r2SCAN gives PdIrNi2 (No. 123) (remark: metallic, and in good metals electrons carry most of the heat) a B/G of 2.24, a longitudinal sound velocity of 5.19 km/s, a shear wave velocity of 2.75 km/s, a Debye velocity of 3.07 km/s, a θ_Debye of 392 K and a minimum lattice thermal conductivity κ_min of 1.1 W/(m·K).

r2SCAN gives Sr2TiO3F2 (P4/nmm) a B/G of 2.26, a longitudinal sound velocity of 5.89 km/s, a shear wave velocity of 3.11 km/s, a Debye velocity of 3.47 km/s, a θ_Debye of 429 K and a minimum lattice thermal conductivity κ_min of 1.2 W/(m·K).

r2SCAN+U gives YbNiO3 (P21/c) a B/G of 2.29, a longitudinal sound velocity of 5.87 km/s, a shear wave velocity of 3.08 km/s, a Debye velocity of 3.45 km/s, a θ_Debye of 471 K and a minimum lattice thermal conductivity κ_min of 1.4 W/(m·K).

r2SCAN+U predicts that La2CoGaO6 (R-3) has a B/G of 2.63, a longitudinal sound velocity of 6.32 km/s, a shear wave velocity of 3.18 km/s, a Debye velocity of 3.56 km/s, a θ_Debye of 472 K and a minimum lattice thermal conductivity κ_min of 1.4 W/(m·K).

In the lab, Nb0.25Ta0.75 (alloy, Im-3m) shows a Debye temperature of 260 K. r2SCAN gives NbTa3 (No. 123) (remark: metallic, and in good metals electrons carry most of the heat) a B/G of 3.39, a longitudinal sound velocity of 4.32 km/s, a shear wave velocity of 1.99 km/s, a Debye velocity of 2.24 km/s, a θ_Debye of 254 K and a minimum lattice thermal conductivity κ_min of 0.67 W/(m·K).

In experiments on Ni2Y (F-43m), the Debye temperature is 295 K (polycrystal, calorimetric, Cp/T against T² below 4 K). r2SCAN predicts that C15 Ni2Y (remark: metallic, and in good metals electrons carry most of the heat) has a B/G of 2.55, a longitudinal sound velocity of 5.09 km/s, a shear wave velocity of 2.58 km/s, a Debye velocity of 2.90 km/s, a θ_Debye of 349 K and a minimum lattice thermal conductivity κ_min of 0.94 W/(m·K).

r2SCAN gives Al4Ga2NiLa (No. 123) (remark: metallic, and in good metals electrons carry most of the heat) a B/G of 1.38, a longitudinal sound velocity of 6.07 km/s, a shear wave velocity of 3.69 km/s, a Debye velocity of 4.07 km/s, a θ_Debye of 463 K and a minimum lattice thermal conductivity κ_min of 1.1 W/(m·K).

r2SCAN gives Ni6SiAs (No. 123) (remark: metallic, and in good metals electrons carry most of the heat) a B/G of 2.32, a longitudinal sound velocity of 6.30 km/s, a shear wave velocity of 3.30 km/s, a Debye velocity of 3.69 km/s, a θ_Debye of 497 K and a minimum lattice thermal conductivity κ_min of 1.5 W/(m·K).

r2SCAN+rVV10 predicts that AgRb2PS4 (No. 2) has a B/G of 2.25, a longitudinal sound velocity of 3.23 km/s, a shear wave velocity of 1.71 km/s, a Debye velocity of 1.91 km/s, a θ_Debye of 190 K and a minimum lattice thermal conductivity κ_min of 0.41 W/(m·K).

r2SCAN gives Cu3CoSc4 (No. 123) (remark: metallic, and in good metals electrons carry most of the heat) a B/G of 2.05, a longitudinal sound velocity of 5.45 km/s, a shear wave velocity of 2.96 km/s, a Debye velocity of 3.30 km/s, a θ_Debye of 385 K and a minimum lattice thermal conductivity κ_min of 0.97 W/(m·K).

r2SCAN gives Y2Ir3AuSi4 (P-4m2) (remark: metallic, and in good metals electrons carry most of the heat) a B/G of 5.41, a longitudinal sound velocity of 4.57 km/s, a shear wave velocity of 1.76 km/s, a Debye velocity of 1.99 km/s, a θ_Debye of 231 K and a minimum lattice thermal conductivity κ_min of 0.68 W/(m·K).

r2SCAN predicts that NiIr2Pt (P4mm) (remark: metallic, and in good metals electrons carry most of the heat) has a B/G of 1.85, a longitudinal sound velocity of 5.01 km/s, a shear wave velocity of 2.81 km/s, a Debye velocity of 3.13 km/s, a θ_Debye of 390 K and a minimum lattice thermal conductivity κ_min of 1.0 W/(m·K).